Calculated properties

Task: estimate the PET-OMAD-S (machine-learned potential) result for monoclinic Al3Cu3Ru4 (space group C2/m) (biaxial ε∥ = +1.5%, (001) plane).
Answer: strain energy Es 2.640 meV atom⁻¹ and mean in-plane normal stress in the tension-positive convention 2.242 GPa

Task: estimate the GGA-PBEsol result for orthorhombic Ni2CoFe (space group Pmm2).
Answer: volume 10.7 A^3/atom

Task: estimate the LDA result for hexagonal Co6YGe6 (space group P6/mmm).
Answer: volume 12.7 A^3/atom

Q: What does r²SCAN give for trigonal Cd4Se3Te (space group P3m1) (+3% [0001] uniaxial strain) (remark: without LO-TO splitting)?
A: The highest phonon wavenumber at q = 0 (without LO–TO splitting) is 189 cm-1.

Q: What does GGA-PBE give for tetragonal zirconium monosulfide (space group P4/nmm) (biaxial ε∥ = -1%, (100) plane)?
A: The density of states within about 0.2 eV of the Fermi energy is 0.615 states/eV per atom, the mean Fermi speed is 5.325 10⁵ m/s, the strain energy Es is 1.692 meV atom⁻¹ and the mean in-plane normal stress in the tension-positive convention is -1.373 GPa.

Q: What does GGA-PBE give for rhombohedral Ga6CoHo2Si4 (space group R-3m)?
A: The formation energy per atom is -0.28 eV/atom.

Q: What does GGA-PBEsol give for rhombohedral InAlO3 (space group R3c) (biaxial ε∥ = +0.8%, (0001) plane)?
A: The strain energy Es is 1.707 meV atom⁻¹ and the mean in-plane normal stress in the tension-positive convention is 3.608 GPa.

Task: estimate the GGA-PBE result for orthorhombic CrBa2Si3 (space group Pnma).
Answer: formation energy per atom -0.24 eV/atom

Task: estimate the GGA-PBE result for rhombohedral AgLi4Cl5 (space group R-3m) (-1% [11-20] uniaxial strain).
Answer: calculated min. direct gap 3.336 eV

Task: estimate the LDA result for trigonal AlGa2As2Sb (space group P3m1) (+1% [11-20] uniaxial strain).
Answer: strain energy Es 0.679 meV atom⁻¹ and stress along the uniaxial loading direction (positive for tension) 0.948 GPa

Task: estimate the PET-OMAD-S (machine-learned potential) result for rock-salt aluminum arsenide (biaxial ε∥ = -1.5%, (001) plane).
Answer: volume 17.6 A^3/atom
Measurements on unstrained AlAs (F-43m) find a volume of 22.67 Å³/atom (diffraction).

Q: What does GGA-PBEsol give for orthorhombic NiCuCoRh (space group Pmm2) (Pmm2 atomic arrangement with 50% mixed pairs)?
A: The density of states within about 0.4 eV of the Fermi energy is 1.322 states/eV per atom, the DOS spin polarization near EF is -50.74 % and the largest atomic spin magnetic moment is 1.846 μB.

Task: estimate the r²SCAN result for A-gadolinium oxide (remark: doubtful).
Answer: me* 0.73 m0

Task: estimate the LDA result for a 2D sheet of W3S4Se2 (remark: doubtful).
Answer: E_vac − E_CBM 3.55 eV

Task: estimate the LDA result for wurtzite beryllium telluride (biaxial ε∥ = -3.6%, (0001) plane).
Answer: static εr 8.4

Q: What does GGA-PBE give for monoclinic Ge3Si3N8 (space group C2)?
A: The me* is 0.37 m0.